We ran PET-OMat-S (machine-learned potential) on orthorhombic NbRhCo₂Ni₂ (space group Imm2, #44) and found that its Hill shear modulus is 97.81 GPa, its polycrystalline Young's modulus (Hill) is 253.3 GPa, its ω_max(Γ) of the simulation cell is 390.3 cm-1, its mixing enthalpy with respect to F-43m NbRhNi₄ and F-43m NbRhCo₄ is 18.39 meV per atom, its polycrystalline Poisson's ratio ν (Hill average) is 0.295 and its polycrystalline longitudinal elastic wave velocity vl is 5.905 km s⁻¹.
We ran DFT-PBEsol on tetragonal HgSc₂Se₄ (space group P-42m, #111) and found that its harmonic mean of the directional hole effective masses is 1.253 m_e, its Hill shear modulus is 8.23 GPa, its polycrystalline Young's modulus (Hill) is 22.31 GPa, its elastic stiffness constant C11 is 32.45 GPa and its elastic stiffness constant C12 is 24.33 GPa.
We ran WC on cubic TiAuIn (space group F-43m, #216) (ε_biax = +3% in the (001) plane) and found that its E_strained − E_unstrained is 16.00 meV per atom and its average in-plane stress (σxx + σyy)/2 (tensile > 0) is 4.147 GPa.
We ran DFT-HSE06 on MgCuGaSe3 (space group Cm) and found that its average distance from the Cu site to its 4 nearest neighbors is 2.447 angstrom.
We ran PET-OMAD-S (machine-learned potential) on ScHf2Ir3 (space group P4/mmm) and found that its ΔHf is -0.93 eV per atom.
We ran DFT-PBEsol on rhombohedral Al₅AsSb₄ (space group R3m, #160) and found that its elastic stiffness constant C13 is 30.75 GPa, its elastic stiffness constant C33 is 109.2 GPa, its elastic stiffness constant C44 is 26.80 GPa, its polycrystalline Poisson's ratio ν (Hill average) is 0.272, its empirical Vickers hardness estimate is 4.574 GPa and its polycrystalline longitudinal elastic wave velocity vl is 4.825 km s⁻¹.
When orthorhombic Cu₅Ga (space group Cmmm, #65) (ε_biax = +2% in the (001) plane) is calculated with PET-OMat-S (machine-learned potential), the lowest zone-center optical phonon frequency (negative if imaginary) is 114.5 cm-1.
When trigonal GeSi₅ (space group P3m1, #156) (under 1 GPa pressure) is calculated with DFT-PBEsol, the cell volume per atom is 20.2 Å^3/atom.
We ran DFT-PBEsol on TaZnRhAl (space group F-43m) and found that its polycrystalline Poisson's ratio ν (Hill average) is 0.403.
When tetragonal Nb₄Au (space group I4/m, #87) is calculated with DFT-HSE06, the near-Fermi-level density of states (DOS, window half-width ≈ 0.2 eV) is 0.653 states/eV per atom.
When rhombohedral LaH₂I (space group R-3m, #166) is calculated with vdW-DF-cx, the theoretical minimum direct energy gap is 2.459 eV.
When orthorhombic CaO₄Br₂ (space group Ccce, #68) is calculated with BLYP+D3(BJ), the harmonic mean of the directional hole effective masses is 2.818 m_e, the Hill shear modulus is 23.72 GPa, the polycrystalline Young's modulus (Hill) is 58.80 GPa and the polycrystalline Poisson's ratio ν (Hill average) is 0.239.
When V4WRu (space group P4/mmm) is calculated with DFT-HSE06 (remark: doubtful: it includes the strain energy of another functional's geometry), the ΔHf is -0.31 eV per atom.
When tetragonal LaBiV₂O₈ (space group I-4m2, #119) is calculated with DFT-PBEsol, the average lattice thermal conductivity at 300 K is 2.541 W/(m·K), the κL perpendicular to c at 300 K is 2.129 W/(m·K), the lattice contribution to the c-axis thermal conductivity at 300 K is 3.364 W/(m·K) and the direction-averaged lattice contribution to the thermal conductivity at 300 K with every element isotopically pure is 2.542 W/(m·K).
In experiments on Mn (I-43m) at ambient pressure, the volume is 12.20 Å³/atom (diffraction). We ran rev-vdW-DF2 on rhombohedral manganese (Mn) (space group R-3m, #166) (under 10 GPa pressure) and found that its cell volume per atom is 10.2 Å^3/atom.
We ran DFT-r2SCAN on Ag2InGaO4 (space group P-6m2) (remark: doubtful) and found that its harmonic mean of the directional hole effective masses is 1.291 m_e.